Simulation summary

1. Na3Mn8As3Te5 in Pmm2, #25: r2SCAN+rVV10 volume 25.3 Å3/atom
2. CsH in I41/amd, #141: r2SCAN volume 32.0 Å3/atom [experiment: CsH (Fm-3m): volume = 32.40 Å³/atom (diffraction)]
3. AlSiO2(PO4) in I222, #23: r2SCAN volume 18.9 Å3/atom
4. rock-salt YbS: r2SCAN volume 21.5 Å3/atom [experiment: volume = 22.87 Å³/atom (diffraction)]